Experimentally, Bi12GeO20 (I23) has a band gap of 3.25 eV (optical). Calculations on Bi12GeO20 [I23] (on the r2SCAN structure) with PBEsol with ACBN0's U's yield a calculated band gap E_g of 3.6 eV.
With r²SCAN0, we obtain for cubic GaMo4S8 a calculated band gap E_g of 1.8 eV.
With r²SCANh, we obtain for monoclinic CuMnO2 a calculated band gap E_g of 1.7 eV.
Experiment gives CuGaSe2 (I-42d) a band gap of 1.68 eV (chalcopyrite). With LC-ωPBE, we obtain for chalcopyrite CuGaSe2 [I-42d] (geometry: r2SCAN) a calculated band gap E_g of 5.8 eV.